Formula & Space group & System & experimental value & Theory & Volume [Å³ per atom] \\
\hline
Cu₃Rh & P6̄m2 & - & - & HISS+SOC & 12.5 \\
Al₂NP & R3m & -1.2% (0001) biaxial strain & - & SCAN+rVV10 & 14.6 \\
Cu₂Be & I4/mmm & - & - & AM05 & 10.1 \\
Al₅As₃Bi₂ & R3m & - & - & MACE-MPA-0 (machine-learned potential) & 26.8 \\
PtIrScZn & F4̄3m & - & - & DFT (LDA) & 14.6 \\
CuPtMg₄Ge₂ & P6̄m2 & - & - & hybrid DFT (HSE06) & 17.7 \\
PtNbSi & P4/nmm & - & PtNbSi (Pnma): volume = 15.00 Å³/atom (diffraction) & hybrid DFT (HSE06) & 15.3 \\
AgCuZnSiSe4 & I-4 & - & - & DFT (PBEsol) & 22.1 \\